First-principles data

According to AM05, Nb3C2 (P4/mbm) has a calculated band gap of 0.00 eV.
According to TM, MoPd4 (R-3m) (+1.5% (0001) biaxial strain, out-of-plane dimension fixed) has a calculated band gap of 0.00 eV.
According to HISS+SOC, SrSn4Se5 (Immm) has a calculated band gap of 0.51 eV.
According to DFT (PBEsol), K2InGaS4 (I-4) has a calculated band gap of 2.18 eV.
According to HSE06 hybrid DFT, Ir4GeSi (P4/mmm) (on the lattice of Ni4GeSi) has a calculated band gap of 0.00 eV.
According to HSE12, ScZrRuCu (P4mm) has a calculated band gap of 0.00 eV.
At the HSE06 hybrid DFT level, perovskite cadmium metastannate shows a calculated band gap of 2.61 eV. As measured, it has a band gap of 3.0 eV (powder).
According to r2SCAN meta-GGA, SrPdAg (P-6m2) has a calculated band gap of 0.00 eV.
At the r2SCAN+rVV10 level, Ni2PtPd (P4/mmm) shows a calculated band gap of 0.00 eV.
At the r2SCAN+SOC level, Ti2Cu (Fmmm) shows a calculated band gap of 0.00 eV.
According to DFT-LDA, Cu4Sn (I4/m) ((001) in-plane biaxial strain of -0.8%) has a calculated band gap of 0.00 eV.
According to HSE06 hybrid DFT, HfCdGa2 (P4/mmm) has a calculated band gap of 0.00 eV.
At the DFT-LDA level, Al3BN4 (P-43m) (pressurized to 4.5 GPa) shows a calculated band gap of 3.28 eV.
According to HSE12s, InBSb2 (P-4m2) (-2% uniaxial strain along [100]) has a calculated band gap of 0.00 eV.
According to DFT (PBEsol), Zn3SSeTe (Cm) has a calculated band gap of 1.06 eV.
According to HSE06 hybrid DFT, BaBi2Al2O7 (R32) (-1.5% biaxial strain in the (0001) plane) has a calculated band gap of 4.59 eV.
At the HSE06 hybrid DFT level, Rh3AgGa2 (P4/mmm) shows a calculated band gap of 0.00 eV.
According to HSE06 hybrid DFT, WSi2C3 (Imm2) (uniaxially strained by +1.5% along [001]) has a calculated band gap of 0.00 eV.
At the DD-r2SCANH+SOC level, BaAl2Se2Te2 (Cccm) (uniaxially strained by +1% along [100]) shows a calculated band gap of 3.38 eV.
According to evGW0@r2SCAN, Ba3SrO3 (R3m) has a calculated band gap of 0.66 eV.
According to HSE06 hybrid DFT, tin(II) bromide (SnBr2) (C2/m) (uniaxially strained by +1.5% along [100]) has a calculated band gap of 2.51 eV. In experiments on unstrained SnBr2 (Pnma), the band gap is 3.4 eV.
At the BEEF-vdW level, Sn2Ge3S2Te3 (Cm) (remark: doubtful: it relaxed to a cell whose proportions differ from the given one's by over 8%) shows a calculated band gap of 0.64 eV.
At the HSE06 hybrid DFT level, TiV3Ru4 (P4/mmm) shows a calculated band gap of 0.00 eV.
At the optB86b-vdW+U level, CdZn4S4Se (Imm2) (fixed MgZn4S4Se cell) shows a calculated band gap of 1.78 eV.
According to HSE06 hybrid DFT, barium magnesium tungstate (Ba2MgWO6) (Fm-3m) (fixed Ba2CdWO6 cell) has a calculated band gap of 4.23 eV.
At the SOGGA11-X level, Cd5Se3Te2 (Imm2) shows a calculated band gap of 2.65 eV. In experiments on CdSe0.6Te0.4 (hexagonal, P63mc), the band gap is 1.55 eV (film, optical absorption).
According to DFT-LDA, NbNi2 (P6/mmm) (fixed MoNi2 cell) has a calculated band gap of 0.00 eV.
At the HSE06 hybrid DFT level, Ba2SrCaC4O12 (Pm) shows a calculated band gap of 6.58 eV.
According to HSE06 hybrid DFT, TaCoRh (C2/m) ((001) in-plane biaxial strain of -1.5%) has a calculated band gap of 0.00 eV.
According to r2SCANh, Al3BN3P (P3m1) (on the lattice of Ga3BN3P) has a calculated band gap of 2.09 eV.
According to HSE06 hybrid DFT, Zn2CdAl2 (I4/mmm) (on the lattice of Zn2InAl2) has a calculated band gap of 0.00 eV.
At the HSE06 hybrid DFT level, Sc3TiZn4 (P4/mmm) shows a calculated band gap of 0.00 eV.